ordered AgI0.5Cl0.5 (P4/mmm)
functional: DFT-PBEsol
remark: doubtful: the cell and its end members may not have kept one structure
E_mix (ref. AgCl and AgI, both Fm-3m): 21.04 meV per atom

RbIrS2 (R3m)
functional: DFT-HSE06
cell volume per atom: 21 Å³ per atom

Ta2TiMo9 (Immm)
functional: EAM (force field)
bulk elastic modulus: 233 GPa

LiHClBr (Cm)
functional: DFT-r2SCAN
unit-cell parameter a: 7.132 Å
unit-cell parameter b: 4.150 Å
lattice constant c: 7.088 Å
density ρ: 2.255 g cm⁻³
average nearest-neighbor distance ⟨d_NN⟩: 1.845 Å
average distance between each Cl atom and its closest neighbour: 1.318 Å

Ta2HfW5 (P-4m2)
functional: DFT-r2SCAN
density ρ: 18.00 g cm⁻³
average nearest-neighbor distance ⟨d_NN⟩: 2.780 Å
unit-cell parameter a: 4.548 Å
lattice constant c: 6.509 Å
⟨d_NN⟩ (Hf site, 8-fold coordination): 2.826 Å

Bi2OS2 (Ibam), +4.5% shear strain between [100] and [001]
functional: HISS+SOC
calculated minimum vertical band gap: 2.083 eV
experiment: Bi2OS2 (P4/nmm): optical gap 0.99 eV (from a Tauc plot that assumes a direct transition, at an unstated temperature, by diffuse reflectance, on a powder)

ScRhPt2 (P4/mmm)
functional: DFT-HSE06
cell volume per atom: 15 Å³ per atom

Sr2CdSb2 (Cmc21)
functional: DFT-HSE06
calculated minimum vertical band gap: 1.258 eV

Tl3TaTe4 (I-43m)
functional: DFT (LDA)
remark: without LO-TO splitting
highest optical phonon frequency at Γ: 223 cm⁻¹

Ta2Co (I4/mcm), (001) biaxial strain, ε = -3%
functional: DFT-HSE06
cell volume per atom: 15 Å³ per atom
experiment: unstrained Ta2Co (I4/mcm): volume 15.49 Å³/atom (diffraction)

Rb2LuGaBr3Cl3 (P1)
functional: DFT-HSE06
remark: doubtful: the cell and its end members may not have kept one structure
E_mix (ref. Rb2LuGaBr6 and Rb2LuGaCl6, both R-3): -3.115 meV per atom

Ca2AuO2Br (R-3m)
functional: vdW-DF3-opt2
average electron effective mass: 0.56 m0

WCoGe (P63mc)
functional: DFT-HSE06
bulk elastic modulus: 201 GPa

ordered In0.5Al0.5N (P3m1), [0001] axis strained by +1.5%, remaining dimensions unchanged
functional: PET-MAD-S 1.6 (machine-learned potential)
strain energy: 3.228 meV per atom
axial stress under uniaxial loading (tensile positive): 5.245 GPa

ordered Sn0.2Ge0.4Si0.4 (R3m)
functional: DFT-r2SCAN
remark: without LO-TO splitting
highest optical phonon frequency at Γ: 392 cm⁻¹

CoPtGe (F-43m), on the lattice of RhPtGe
functional: optB86b-vdW
calculated E_gap: 0.0 eV

AgMg2AlTe4 (I-42m), pressure: 1.5 GPa
functional: DFT-PBEsol
lowest q = 0 optical phonon frequency ν_opt (minus sign if imaginary): 30.92 cm⁻¹
average high-frequency dielectric constant: 7.045
mean long-wavelength refractive index: 2.654

BaNiCl6 (R-3m)
functional: r²SCAN+rVV10
heat of formation: -1.5 eV/atom

ordered PtSe1.2Te0.8 (P3m1)
functional: r²SCAN+SOC
remark: doubtful: it includes the strain energy of another functional's geometry
heat of formation: -0.4 eV/atom

AlRhF6 (R-3), +3% strain applied along the [1-100] axis
functional: DFT-HSE06
calculated minimum vertical band gap: 4.307 eV

CdZn2Se3 (P3m1), pressure: 1.5 GPa
functional: DFT-HSE06
volume strain ε_V: -2.467 %

NiTe (R-3m), -2% uniaxial strain along [1-100]
functional: rVV10
cell volume per atom: 22 Å³ per atom
experiment: unstrained NiTe (P63/mmc): volume 18.45 Å³/atom (diffraction)

FrInO2 (I-42d), +2% strain applied along the [100] axis
functional: DFT-r2SCAN
lowest q = 0 optical phonon frequency ν_opt (minus sign if imaginary): 58.17 cm⁻¹
average high-frequency dielectric constant: 3.737
mean long-wavelength refractive index: 1.933

K2AgNbO4 (I-4)
functional: MACE-MPA-0 (machine-learned potential)
second-order elastic constant C44: 17.95 GPa
Poisson's ratio (Hill): 0.356
polycrystalline longitudinal elastic wave velocity v_l: 3.923 km s⁻¹
shear sound speed (polycrystalline): 1.855 km s⁻¹
θ_D from the mean sound velocity: 227.1 K

WTiO4 (Imm2)
functional: DFT-HSE06
electronic DOS in a window of about ±0.2 eV centered on the Fermi energy: 0.211 states/eV per atom

Y2LuCrO (P4/mmm), at 15 GPa
functional: DFT-r2SCAN
unit-cell parameter a: 4.600 Å
lattice constant c: 4.343 Å
density ρ: 7.603 g cm⁻³
average nearest-neighbor distance ⟨d_NN⟩: 2.421 Å
⟨d_NN⟩ (Cr site, 12-fold coordination): 3.193 Å

ordered Ga0.2Al0.8As0.8Sb0.2 (Imm2)
functional: DFT-r2SCAN
calculated minimum vertical band gap: 1.504 eV

PtNO2F6 (Cmmm), at 1.5 GPa
functional: r²SCAN+D3(BJ)
electronic DOS in a window of about ±0.2 eV centered on the Fermi energy: 0.534 states/eV per atom
degree of spin polarisation around E_F: -93.97 %
maximum site-projected spin moment: 0.416 Bohr magnetons

ZnGePAs (Cc)
functional: DFT-r2SCAN
calculated E_gap: 1.2 eV

Y6MoO12 (R-3), [11-20] axis strained by +3%, remaining dimensions unchanged
functional: DFT-HSE06
calculated minimum vertical band gap: 3.744 eV

delafossite CuScO2 (R-3m)
functional: DFT-r2SCAN
highest zone-center phonon frequency of the computed cell: 700.6 cm⁻¹

GePbCSn (Cc), pressure: 5 GPa
functional: PET-OMAD-S (machine-learned potential)
cell volume per atom: 21 Å³ per atom